Computed values

When RhCoPtAl₃ in P4mm, tetragonal is calculated with PET-OMat-S (machine-learned potential), the Hill shear modulus is 57.25 GPa, the isotropic Young's modulus in the Voigt–Reuss–Hill (VRH) scheme is 155.1 GPa, the C11 is 203.1 GPa, the C12 is 160.1 GPa, the C13 is 163.7 GPa and the C33 is 225.9 GPa.
When Sn2GeSi in P-4m2 is calculated with GFN1-xTB (tight binding), the Hill shear modulus is 15.85 GPa, the isotropic Young's modulus in the Voigt–Reuss–Hill (VRH) scheme is 44.00 GPa, the C11 is 82.79 GPa, the C12 is 60.32 GPa, the C13 is 55.30 GPa and the C33 is 84.05 GPa.
We ran SevenNet-l3i5 (machine-learned potential) on PtNi₃SiGe₃ in Pm, monoclinic and found that its Hill shear modulus is 40.28 GPa and its isotropic Young's modulus in the Voigt–Reuss–Hill (VRH) scheme is 110.8 GPa.
When Ti₄GeC₃ in P4̄3m, cubic is calculated with GFN1-xTB (tight binding), the Hill shear modulus is 20.28 GPa, the isotropic Young's modulus in the Voigt–Reuss–Hill (VRH) scheme is 57.22 GPa, the C11 is 131.1 GPa, the C12 is 95.30 GPa and the C44 is 22.03 GPa.
We ran EAM (force field) on CoCuAl2 in R3m (remark: doubtful: it relaxed to a cell whose proportions differ from the given one's by over 8%) and found that its Hill shear modulus is 34.78 GPa, its isotropic Young's modulus in the Voigt–Reuss–Hill (VRH) scheme is 92.19 GPa, its C11 is 138.1 GPa, its C12 is 63.06 GPa, its C13 is 57.94 GPa and its C33 is 158.2 GPa.
We ran PBE+D3(BJ) on Al₂NP in R3m, rhombohedral and found that its Hill shear modulus is 50.25 GPa, its isotropic Young's modulus in the Voigt–Reuss–Hill (VRH) scheme is 131.8 GPa, its C11 is 178.1 GPa, its C12 is 83.12 GPa, its C13 is 63.30 GPa and its C33 is 284.7 GPa.
When cubic PbTiO₃ is calculated with DFT-PBEsol, the Hill shear modulus is 98.77 GPa, the isotropic Young's modulus in the Voigt–Reuss–Hill (VRH) scheme is 252.5 GPa, the C11 is 318.0 GPa, the C12 is 125.9 GPa and the C44 is 100.6 GPa. Experimentally, PbTiO3 (Pm-3m) has a C11 of 234 GPa (cubic paraelectric, 783 K) and a C44 of 62 GPa (cubic paraelectric, 783 K). Experimentally, PbTiO3 (P4mm) has a Young's modulus of 81 GPa (298 K).
We ran PET-OMat-S (machine-learned potential) on Co₃PtNi₃ in R3m, rhombohedral and found that its Hill shear modulus is 96.08 GPa, its isotropic Young's modulus in the Voigt–Reuss–Hill (VRH) scheme is 249.7 GPa, its C11 is 375.6 GPa, its C12 is 147.7 GPa, its C13 is 113.6 GPa and its C33 is 366.7 GPa.
When Pb₂Hg₂Se₃Te in Pm, monoclinic is calculated with MACE-MPA-0 (machine-learned potential), the Hill shear modulus is 9.98 GPa and the isotropic Young's modulus in the Voigt–Reuss–Hill (VRH) scheme is 26.84 GPa.
We ran GFN1-xTB (tight binding) on Si₃Sn in P4̄m2, tetragonal and found that its Hill shear modulus is 32.25 GPa, its isotropic Young's modulus in the Voigt–Reuss–Hill (VRH) scheme is 85.32 GPa, its C11 is 126.4 GPa, its C12 is 46.11 GPa, its C13 is 65.28 GPa and its C33 is 117.2 GPa.
We ran MACE-MPA-0 (machine-learned potential) on Ba2RuSnO6 in P4/mmm and found that its Hill shear modulus is 74.04 GPa, its isotropic Young's modulus in the Voigt–Reuss–Hill (VRH) scheme is 189.2 GPa, its C11 is 231.4 GPa, its C12 is 99.11 GPa, its C13 is 95.96 GPa and its C33 is 231.5 GPa.
We ran PET-MAD-S 1.6 (machine-learned potential) on GaBPAs in R3m and found that its Hill shear modulus is 70.52 GPa, its isotropic Young's modulus in the Voigt–Reuss–Hill (VRH) scheme is 170.8 GPa, its C11 is 179.6 GPa, its C12 is 42.00 GPa, its C13 is 49.90 GPa and its C33 is 256.2 GPa.
We ran DFT-r2SCAN on diamond-cubic Ge in Fd3̄m, cubic and found that its Hill shear modulus is 54.80 GPa, its isotropic Young's modulus in the Voigt–Reuss–Hill (VRH) scheme is 131.3 GPa, its C11 is 126.9 GPa, its C12 is 45.18 GPa and its C44 is 66.73 GPa. Experimentally, it has a shear modulus of 56.6 GPa (diamond, isotropic polycrystal average), a Young's modulus of 129 GPa, a C11 of 131.5 GPa (298 K), a C12 of 48.3 GPa (diamond, 300 K) and a C44 of 67 GPa (single crystal, 293 K, ultrasonic).
We ran DFT-PBE on wurtzite CdSe and found that its Hill shear modulus is 14.68 GPa, its isotropic Young's modulus in the Voigt–Reuss–Hill (VRH) scheme is 39.74 GPa, its C11 is 65.83 GPa, its C12 is 37.70 GPa and its C13 is 31.14 GPa. In experiments on it, the shear modulus is 15.29 GPa (polycrystal, 295 K, from pulse-echo speeds of sound), the Young's modulus is 42 GPa, the C11 is 70.46 GPa (hexagonal, single crystal, 298 K), the C12 is 46.1 GPa and the C13 is 39.3 GPa (hexagonal, single crystal, constant electric field).
When MoSiO₄ in Cmmm, orthorhombic is calculated with SevenNet-0 (machine-learned potential), the Hill shear modulus is 81.05 GPa, the isotropic Young's modulus in the Voigt–Reuss–Hill (VRH) scheme is 218.0 GPa, the maximum zone-centre vibrational frequency of the computational cell is 834.8 cm-1, the νH is 0.345, the polycrystalline longitudinal elastic wave velocity vl is 8.029 km s⁻¹ and the transverse elastic wave velocity in the polycrystal is 3.909 km s⁻¹.
We ran MACE-MPA-0 (machine-learned potential) on TiCoBi in F4̄3m, cubic and found that its Hill shear modulus is 59.11 GPa, its isotropic Young's modulus in the Voigt–Reuss–Hill (VRH) scheme is 156.7 GPa, its C11 is 245.2 GPa, its C12 is 102.2 GPa, its C44 is 52.04 GPa and its νH is 0.326.